Compound  Space group  experiment  Method  Bulk modulus [GPa]
diamond-cubic Ge  -  bulk modulus = 74.9 GPa (diamond, 0 K)  GFN1-xTB (tight binding)  70
ScInAl2O6  R3  -  SevenNet-l3i5 (machine-learned potential)  174
InGa2Al2As5  R3m  -  PET-MAD-S 1.6 (machine-learned potential)  63
Ti2CO  R-3m  -  MACE-MPA-0 (machine-learned potential)  213
Pd₄Ni₂Si₃ (palladium nickel silicide)  Amm2, no. 38  -  DFT-PBEsol  207
In₂Al₄As₃P₃  P3m1, no. 156  -  PET-OMat-S (machine-learned potential)  65
Li4Br3Cl  Pm-3m  -  DFT-PBE  28
In3PSb2  P3m1  -  DFT-PBEsol  48
ordered Cd₀.₂Mg₀.₃Zn₀.₅Te  Pm, no. 6  -  PET-OMat-S (machine-learned potential)  38
B4 MgSe  -  MgSe (Fm-3m): bulk modulus = 62.8 GPa (powder, energy-dispersive X-ray diffraction under pressure)  DFT (LDA)  50
Ga6PAs5  P3m1  -  MACE-MPA-0+D3(BJ) (machine-learned potential)  79
CuAl₅O₈ (copper aluminum oxide)  Pmna, no. 53  -  MACE-MPA-0 (machine-learned potential)  206
Fe-Co compound FeCo₆  R-3m, no. 166  -  MEAM (force field)  202
NaBiCl4  C2/m  -  PET-OMAD-S+D3(BJ) (machine-learned potential)  17
CsCl-type ScAl  -  -  DFT (r2SCAN)  82
Fe-Ti compound FeTi  Pm-3m, no. 221  -  DFT-PBEsol  211